DFT results

compound, space group, method, V/N [Å^3/atom], measured
lithium oxide, #62, rigid-ion Morse (force field), 7.8, Li2O (Fm-3m): volume = 8.23 Å³/atom (diffraction)
Rh2In9, #14, PET-OMAD-S (machine-learned potential), 21.4, -
TiCo6Al5, Cmmm, EAM (force field), 13.3, -
MgCd2STeSe, C2/c, GGA-PBEsol, 22.7, -